According to r2SCAN, tetragonal ytterbium magnesium sulfide YbMgS2 in P4/mmm has a total magnetic moment per atom of 0.0 μB per atom.
According to r2SCAN, tetragonal samarium silver antimonide SmAg5Sb2 in P4/nmm (remark: 4f moments left out) has a total magnetic moment per atom of 0.0 μB per atom.
According to r2SCAN, rhombohedral calcium nitride fluoride in R-3m has a total magnetic moment per atom of 0.0 μB per atom.
At the HSEsol level, tetragonal ordered KBr0.5Cl0.5 in I41/amd shows a total magnetic moment per atom of 0.0 μB per atom.
According to r2SCAN+rVV10, antiperovskite Lu3InN has a total magnetic moment per atom of 0.0 μB per atom.
At the r2SCAN level, orthorhombic Gd-Fe-Ga compound GdFe6Ga6 in Immm shows a total magnetic moment per atom of 0.5 μB per atom. Experiment gives Gd0.076923Fe0.461538Ga0.461538 (alloy, Immm) a saturation moment per atom of 0.34 μB (5 K, SQUID).
According to r2SCAN, orthorhombic Dy1 I1 S1 in Pmmn (remark: 4f moments left out) has a total magnetic moment per atom of 0.0 μB per atom.
According to r2SCAN+U, NaMnFeO3 in P3m1 has a total magnetic moment per atom of 0.0 μB per atom.
At the r2SCAN+U level, cubic trisodium hexafluoroferrate in Fm-3m shows a total magnetic moment per atom of 0.0 μB per atom.
At the r2SCAN level, tetragonal lead protactinium oxide Pb3Pa2O8 in P4/mmm shows a total magnetic moment per atom of 0.0 μB per atom.
At the r2SCAN+rVV10 level, monoclinic cadmium tetraphosphide in P21/c shows a total magnetic moment per atom of 0.0 μB per atom.
At the r2SCAN+rVV10 level, orthorhombic silver copper selenide in P212121 shows a total magnetic moment per atom of 0.0 μB per atom.
At the r2SCAN level, monoclinic As1 Be1 Na1 O4 in Cc shows a total magnetic moment per atom of 0.0 μB per atom.
At the r2SCAN+U level, HgFe2NbO6 in P-1 shows a total magnetic moment per atom of 0.0 μB per atom.
According to r2SCAN+rVV10, tetragonal B2 C1 Pr1 Pt2 in I4/mmm (remark: 4f moments left out) has a total magnetic moment per atom of 0.0 μB per atom.
According to r2SCAN, trigonal Be2 Mo1 N5 Si2 in P3m1 (remark: the magnetic order is undecided) has a total magnetic moment per atom of 0.1 μB per atom.
According to r2SCAN, cubic Y-Rh-Bi compound YRh2Bi in Fm-3m has a total magnetic moment per atom of 0.0 μB per atom.
At the r2SCAN level, orthorhombic rubidium thallium manganese fluoride Rb2Tl5Mn2F11 in Amm2 shows a total magnetic moment per atom of 0.0 μB per atom.
According to HSE06, orthorhombic potassium copper fluoride KCuF4 in Cmcm has a total magnetic moment per atom of 0.0 μB per atom.
According to r2SCAN, Sr3La2Al2O8(O2) in I4/mmm has a total magnetic moment per atom of 0.0 μB per atom.
At the r2SCAN level, tetragonal tantalum vanadium antimonide Ta4VSb4 in I4/m shows a total magnetic moment per atom of 0.0 μB per atom.
According to r2SCAN+U+rVV10, tetragonal cobaltous iodide in I-42d has a total magnetic moment per atom of 0.0 μB per atom.
According to r2SCAN, CsCuSe in Cmcm has a total magnetic moment per atom of 0.0 μB per atom.
According to r2SCAN, hexagonal Gd-Ag-Ga compound Gd3AgGa5 in P-62m has a total magnetic moment per atom of 0.0 μB per atom.